Crystal, Space group, System, Method, Remark, Result, lab value
CdZn2S3, #156, -, AM05+U, -, cell volume per atom 20.6 Å³ per atom, -
alpha-germanium(II) telluride, -, biaxially strained by +1.5% in the (0001) plane, DFT-PBEsol, -, calculated band gap Eg 0.48 eV, unstrained GeTe (R3m): optical gap 0.5 eV
Cd4TeSeS2, #8, -, DFT-HSE06, -, calculated Eg (direct) 1.327 eV, -
Hf2Sn2S7Te, #8, -, DFT-PBEsol, -, formation energy -0.87 eV per atom, -
cubic Laves phase HfW2, -, -, DFT-PBEsol, -, mean density of states in a window of roughly ±0.2 eV centred on EF 0.434 states/eV per atom, -
PbGa2H2, P-3m1, -, PET-OMat-S (machine-learned potential), -, lowest ω_opt(Γ) (< 0 if imaginary) -68.02 cm-1, -
Pb3HfTi2O9, Cmmm, at 8 GPa, optB88-vdW, doubtful, me* 0.70 m_0, -
TaNbCN, #25, -, PET-MAD-S 1.6 (machine-learned potential), -, formation energy -0.91 eV per atom, -
HgZn3S2Te2, P3m1, -3% biaxial strain in the (0001) plane, Stillinger-Weber (force field), -, strain-induced change in total energy 26.71 meV/atom; mean in-plane stress (negative in compression) -6.074 GPa, -
ZnB4Pb, #47, -, DFT-PBEsol, -, formation energy 0.61 eV per atom, -
NbWS4, -, sheet, GFN1-xTB (tight binding), -, mean density of states in a window of roughly ±0.2 eV centred on EF 0.781 states/eV per atom, -
CdHgZn2S4, #156, -, MACE-MPA-0 (machine-learned potential), -, bulk modulus B 57 GPa, -
O3-type sodium thiochromite, #166, "-3% biaxial strain in (0001), no Poisson relaxation", DFT-PBE, -, magnetic moment per atom 0.75 μB/atom, -
TiVSnS6, -, "sheet, strained -2% along both in-plane axes", DFT-r2SCAN, -, work function φ 5.91 eV, -
lithium aluminum diselenide, #160, -, LAK, -, formation energy -1.09 eV per atom, -
ScLuAl2O6, #164, -, WC, doubtful: it includes the strain energy of another functional's geometry, formation energy -3.41 eV per atom, -
MoWO6, #99, biaxially strained by +2.4% in the (110) plane, GW (G0W0@PBEsol), "doubtful: the cells may differ in a second way, such as a distortion that only some of them made, so their differences needn't come from the stated change", calculated band gap Eg 1.20 eV, -
Fe3AlH, #221, -, PET-OMat-S (machine-learned potential), -, cell volume per atom 10.0 Å³ per atom, -
silver tantalate, #167, -, DFT-r2SCAN, -, frequency of the highest optical mode at Γ in the computed cell 926.7 cm-1, -
ScSr2TaO6, #25, +1.5% strain applied along the [100] axis, DFT-PBE, -, cell volume per atom 13.8 Å³ per atom, -
Ni2BiSb, #187, -, DFT-PBE, -, mean density of states in a window of roughly ±0.2 eV centred on EF 0.628 states/eV per atom; average Fermi velocity 5.840 10⁵ m/s, -
LaYPt4Ga4, P4mm, at 4 GPa, DFT-PBEsol, doubtful, N(EF) 0.608 states/eV per atom, -
hafnium(IV) sulfide, #29, -, DFT-r2SCAN, -, cell length a 6.372 Å; b-axis length 6.054 Å; unit-cell parameter c 6.154 Å; density 6.788 g cm⁻³; ⟨dNN⟩ 2.526 Å, HfS2 (P-3m1): density 6.03 g/cm³
Na6CS, #47, under 3 GPa, DFT-PBEsol, -, longest Na–neighbour distance in the first coordination sphere 3.014 Å; relative change in volume ΔV/V0 -11.00 %, -
Fe2Co2PdNi, #123, -, MACE-MPA-0 (machine-learned potential), without LO-TO splitting, top zone-centre optical mode 226 cm-1, -
ilmenite-type lithium metaniobate, #148, "+2.4% biaxial strain in (0001), no Poisson relaxation", HSE06@PBE, -, calculated band gap Eg 5.86 eV, unstrained LiNbO3 (R3c): band gap 3.95 eV (optical absorption)
GdScTe2, #166, -1.6% strain applied along the [1-100] axis, PET-OMat-S (machine-learned potential), -, cell volume per atom 28.0 Å³ per atom, -
Li4Fe4As3Bi, #99, -2.4% strain applied along the [001] axis, DFT-PBE, -, magnetic moment per atom 0.11 μB/atom, -
Hf2SnGeO8, Cmmm, +1% biaxial strain in the (001) plane, DFT-PBEsol, without LO-TO splitting, top zone-centre optical mode 763 cm-1, -
Co2CuAg, #156, -, LAK, -, magnetic moment per atom 0.93 μB/atom, -
CaSe2, I4/mmm, +1% uniaxial strain along [001], PBEsol+D3, -, lowest ω_opt(Γ) (< 0 if imaginary) -25.78 cm-1, -
MgZnO2, #26, +3% shear deformation between [001] and [100], HSE06@PBE, -, calculated band gap Eg 3.83 eV, "Mg0.5Zn0.5O (alloy): band gap 4.5 eV (film, metastable solid solution)"